crystal & symmetry & system & expt. & functional & remark & result \\
\hline
Pt3SeS3Te2 & P3m1 & - & - & HSE06+D3(BJ) & - & volume 19 Å³ per atom \\
NbTa2C2 & R-3m & on the lattice of NbV2C2 & - & OFR2 & - & density of states within about 0.2 eV of the Fermi level 0.285 states/eV per atom \\
CuPb2As3 (copper lead arsenide) & #9 & - & - & PBEsol & - & bulk modulus 55 GPa \\
Mg-Cu-In compound MgCuIn & #216 & - & - & optPBE-vdW & - & density of states within about 0.2 eV of the Fermi level 0.411 states/eV per atom; mean Fermi velocity 10.44 10⁵ m/s; shear modulus (Hill average) 22.69 GPa; Young's modulus (Hill average) 59.76 GPa; elastic constant C11 87.08 GPa; elastic constant C12 38.14 GPa \\
RbPI6 & #12 & - & - & PBEsol & - & formation energy -0.5 eV per atom \\
cubic BaZrO3 & Pm-3m & +3% shear strain between [110] and [001] & unstrained BaZrO3 (cubic perovskite, Pm-3m): highest zone-centre phonon 516 cm⁻¹ (single crystal, infrared reflectivity with Kramers-Kronig analysis) & PBEsol & without LO-TO splitting & highest zone-center phonon frequency 511 cm⁻¹ \\
ZrTi2SnS8 (zirconium titanium tin sulfide) & #10 & biaxially strained by +1.5% in the (001) plane & - & HSE12s & - & theoretical smallest direct gap 1.255 eV \\
ZrPd2P2 (zirconium palladium phosphide) & #164 & - & - & SevenNet-0 (machine-learned potential) & - & bulk modulus 150 GPa \\